{"compound": "Ag8Sb3As", "space_group": "P4mm", "method": "DFT (PBEsol)", "D_calc [g/cc]": 9.156, "mean nearest-neighbour (NN) spacing [angstrom]": 2.763, "unit cell dimension a [angstrom]": 4.207, "c-axis length [angstrom]": 13.36, "mean distance between the Ag site and its first-shell neighbors [angstrom]": 2.910}
{"compound": "orthorhombic intermetallic Ag₅AuSn₂", "space_group": "Amm2, #38", "method": "PET-OMat-S (machine-learned potential)", "volume [Å³/atom]": 19.5}
{"compound": "Mg2ZnO3", "space_group": "Immm", "system": "-0.8% biaxial strain in the (010) plane", "method": "PBE0@PBE", "calculated minimum direct band gap [eV]": 6.044}
{"compound": "hexagonal VN (vanadium nitride)", "space_group": "P6₃mc, #186", "method": "PW91", "electronic density of states near the Fermi level (within about 0.2 eV) [states/eV per atom]": 0.503, "avg. Fermi velocity vF [10⁵ m/s]": 2.224, "energy per atom referenced to the WC-type structure [meV/atom]": 365.6}
{"compound": "Bi₂Te₂Se", "system": "two-dimensional crystal, +1% equibiaxial in-plane strain", "method": "DFT (PBEsol)", "ionisation energy [eV]": 5.53}
{"compound": "hexagonal HfCo₆Ge₄Si₂", "space_group": "P-6m2, #187", "system": "biaxially strained by +2% in the (11-20) plane", "method": "r2SCAN meta-GGA", "unit cell dimension a [angstrom]": 5.020, "c-axis length [angstrom]": 7.734, "D_calc [g/cc]": 8.788, "mean nearest-neighbour (NN) spacing [angstrom]": 2.425, "shortest Si–X distance (X in the first shell) [angstrom]": 2.385, "largest Si–ligand distance in the first coordination shell [angstrom]": 2.424}
{"compound": "W3Ge2Si4", "space_group": "Cm", "system": "+1.5% biaxial strain in the (001) plane", "method": "DFT (PBE)", "volume [Å³/atom]": 14.6}
{"compound": "orthorhombic ordered Sn₀.₂Si₀.₃Ge₀.₅", "space_group": "Imm2, #44", "system": "uniaxially strained by +3% along [010]", "method": "r2SCAN meta-GGA", "unit cell dimension a [angstrom]": 4.067, "length of lattice vector b [angstrom]": 20.96, "c-axis length [angstrom]": 5.719, "D_calc [g/cc]": 4.665, "mean nearest-neighbour (NN) spacing [angstrom]": 2.467, "shortest Si–X distance (X in the first shell) [angstrom]": 2.430}
{"compound": "bcc Al", "observed": "Al (Fm-3m): volume 16.41 Å³/atom (diffraction)", "method": "DFT (PBEsol)", "volume [Å³/atom]": 16.6}
{"compound": "trigonal ReMoS₂Te₂", "space_group": "P3m1, #156", "system": "biaxially strained by +2% in the (0001) plane", "method": "r2SCAN meta-GGA", "electronic density of states near the Fermi level (within about 0.2 eV) [states/eV per atom]": 0.483}
{"compound": "TaNbCN", "space_group": "P-6", "method": "DFT (PBE)", "electronic density of states near the Fermi level (within about 0.4 eV) [states/eV per atom]": 0.364}
{"compound": "FeZnSi2O6", "space_group": "C2/c", "method": "r2SCAN meta-GGA", "maximum local spin moment [Bohr magnetons]": 3.670}